DFT results

Compound	Space group	Case	experiment	Method	Remark	Calculated E_g [eV]
GaNbC₂	P6₃mc	(101̄0) slab, t_film = 5.9 Å	-	HSE06@PBE	-	0.58
cinnabar-type cadmium telluride	-	(101̄0) slab, t_film = 9.1 Å	bulk CdTe (F-43m): band gap 1.45 eV (bulk)	HSE06@PBE	-	1.28
2H-tungsten disulphide	-	-	band gap 1.35 eV (indirect)	GLLB-SC	-	1.53
Cs2SnBr2I4	Imm2	(110) surface, 20.6 Å film	Cs2SnBr2I4 (alloy, Fm-3m): band gap 1.4 eV (film, from diffuse reflectance spectra)	HSE06@PBE	-	1.40
NaAu₂CdGe₂	Imm2	-	-	PBE	-	0.00
hexagonal diamond silicon	P6₃/mmc	-	optical gap 1.2 eV (4H, single crystal)	HSE06@PBE	-	0.96
germanium (Ge)	P4₃2₁2	(001) slab, H-passivated thin film, t = 9.0 Å	-	HSE06	-	1.89
CdHgTe₂	P3m1	-	-	rSCAN	-	0.16
hafnium titanate (HfTiO₄)	P4̄2₁m	(100) slab, t_film = 9.5 Å	HfTiO4 (orthorhombic, Pbcn): optical gap 3.42 eV (nanostructure, nanocrystalline sputtered film, allowed indirect transition, optical transmission)	HSE06	-	4.62
AlIn3Ga4As8	P3m1	-	-	PBE	-	0.00
GeTe	Ibam	sheet, 1 layer	bulk GeTe (distorted rock salt, R3m): band gap 0.6 eV	rev-vdW-DF2	doubtful: the gap is so narrow that the bands may be crossed or inverted	0.13
InAlN₂	I4̄2d	(110) slab, t_film = 8.4 Å	Al0.5In0.5N (alloy, wurtzite, P63mc): optical gap 2.56 eV (film, sputtered on sapphire, degenerate n-type 10^20-10^21 cm-3, Burstein-Moss shifted)	PBEsol	-	0.81
SnSiO₄	P4̄2₁m	-	-	HSE06@PBE	-	3.97
In₂Ga₃As₅	Cm	(010) slab, t_film = 6.2 Å	Ga0.6In0.4As (alloy, F-43m): band gap 0.9 eV (polycrystal, direct, n-type, extrapolated to 0 K, optical absorption)	HSE06	-	0.99
wurtzite mercuric telluride	P6₃mc	(101̄0) slab, t_film = 12.0 Å	bulk HgTe (zincblende, F-43m): band gap 0.0 eV (298 K, zero-gap, direct)	HSE03	-	0.83
BeZnO2	P3m1	(11-20) surface, 8.9 Å film	-	HSE06	-	4.08
CoNi	P4/mmm	-	-	LDA (VWN)	-	0.00
VNbO₄	P2₁/c	-	-	PBEsol	-	0.00
HZO (HfZrO₄)	P2₁/c	(001) slab, t_film = 8.0 Å	-	PBE	-	3.39
α-cristobalite germania	P4₁2₁2	(001) slab, t_film = 7.3 Å	bulk GeO2 (rutile, P42/mnm): band gap 4.68 eV	PBEsol	-	2.11
GeSiO₄	Cmmm	(100) slab, t_film = 9.2 Å	-	r2SCAN	-	3.42
YInN2	I41/amd	(001) surface, 7.0 Å film	-	WC	-	0.00
Nb₂W₂S₃Se₄Te	Cm	-	-	HSE06	-	0.00
LuSi₂TaO₈	I4̄m2	-	-	PW91	-	3.48